DFT results

At the r2SCAN level, TlBiP2S6 [P21] shows a calculated least direct gap of 2.28 eV and a calculated band gap with spin-orbit coupling of 1.51 eV. Experimentally, it has a band gap of 1.81 eV (optical) and an optical gap of 1.81 eV (at 298 K, by diffuse reflectance).